orthorhombic CdMg5Fe (No. 40) by SevenNet-l3i5 (machine-learned potential) (remark: not the ground state) => V/N 20.4 Å³ per atom
tetragonal Ga4Ru2TaTi (No. 99), fixed TiTaRu2Al4 cell by r2SCAN-L => DOS within ~0.2 eV of E_F 0.673 states/eV per atom
rhombohedral ZnMgSeTe (No. 160) by DFT-HSE06 => V/N 27.9 Å³ per atom
rhombohedral SnAg2Cl6 (No. 148), -3% biaxial (0001) strain at constant perpendicular cell length by mTASK => conduction-band effective mass 1.06 m₀
elpasolite cesium silver bismuth bromide, +1.2% isotropic strain within the (001) plane by DFT (LDA) => conduction-band effective mass 0.27 m₀
tetragonal AlCuFe (No. 129), moments alternating up-down-up-down by SCAN+rVV10 => magnetic moment per atom 0.00 μB per atom
tetragonal AlRh2Nb2Sb (No. 122), fixed Nb2Rh2InSb cell by PET-OMAD-S (machine-learned potential) => Voigt–Reuss–Hill shear modulus 71.61 GPa, Hill Young's modulus E_H 180.7 GPa, elastic stiffness constant C11 219.8 GPa, elastic stiffness constant C12 82.85 GPa, elastic stiffness constant C13 79.47 GPa, elastic stiffness constant C33 214.9 GPa
trigonal Ga2In4Te3Se3 (No. 156), +2.4% biaxial (0001) strain at constant perpendicular cell length by HSE06+D3 => theoretical electronic band gap 0.64 eV
monoclinic PtHfSr2O6 (No. 12), at p = 5 GPa by DFT-HSE06 => unit cell dimension a 9.714 Å, lattice parameter b 5.593 Å, cell parameter along the c axis 5.660 Å, mass density 8.553 g/cm^3, mean distance to the closest neighbouring atom 2.093 Å, minimum first-shell coordination distance d_min of Sr 2.508 Å
tetragonal Al5RuTi (No. 123) by DFT-r2SCAN => V/N 16.0 Å³ per atom
tetragonal barium iron molybdate (No. 123) by DFT-r2SCAN (remark: doubtful) => DOS within ~0.2 eV of E_F 0.184 states/eV per atom, spin polarization near E_F -99.31 %, max. atomic spin moment m_s 3.988 Bohr magnetons [measured: Ba2FeMoO6 (Fm-3m): ordered moment 4.1 μB (for Fe, give or take 0.1, at 10 K, by neutron diffraction, on a powder)]
monoclinic CrTa2Ba3O9 (No. 12) by PBE+U => V/N 14.3 Å³ per atom
orthorhombic InPt4Fe3 (No. 47) by PET-OMat-S (machine-learned potential) => Voigt–Reuss–Hill shear modulus 65.00 GPa, Hill Young's modulus E_H 167.7 GPa, Hill-averaged Poisson ratio 0.290, longitudinal sound speed in the polycrystalline material 3.870 km/s, aggregate shear-wave velocity V_S 2.106 km/s, θ_D from elastic constants 283.3 K
monoclinic C3H6N8O (No. 14), at p = 2 GPa by rVV10 => lowest zone-centre optic mode frequency (negative when imaginary) 58.13 cm-1
hexagonal ZrSeTe (No. 186) by TM => R(589 nm) 32.17 %, n(589 nm) 2.123, absorption index k at 589 nm 1.663, n(193 nm) 1.758, absorption index k at 193 nm 1.410
C6H4F8N2O6 (P-1) by r2SCAN+D3(BJ) (remark: doubtful) => conduction-band effective mass 7.77 m₀
monoclinic Ru3FeSc2C2P2 (No. 8), +1.6% isotropic strain within the (100) plane by DFT-r2SCAN => V/N 13.5 Å³ per atom
half-Heusler PdTiGe by DFT-PBEsol => theoretical electronic band gap 0.71 eV
tetragonal TiRb2BrCl5 (No. 107), +0.75% uniaxial strain parallel to [110] by DFT-HSE06 => V/N 29.9 Å³ per atom
monoclinic Au2PtLa (No. 15) by SevenNet-0 (machine-learned potential) => V/N 22.0 Å³ per atom
orthorhombic ordered Sn0.2Si0.8 (No. 44), fixed GeSi4 cell by vdW-DF-C09 (remark: doubtful: the gap is so narrow that the bands may be crossed or inverted) => theoretical electronic band gap 0.07 eV
In2SnSTe2 (P3m1) by DFT-PBEsol => E_form -0.31 eV/atom
orthorhombic FeRb2Se2 (No. 72) by HISS (remark: doubtful: it relaxed to a cell whose proportions differ from the given one's by over 8%) => magnetic moment per atom 0.80 μB per atom
monoclinic SnZrPb2O6 (No. 6) by DFT-r2SCAN => theoretical min. direct gap 3.168 eV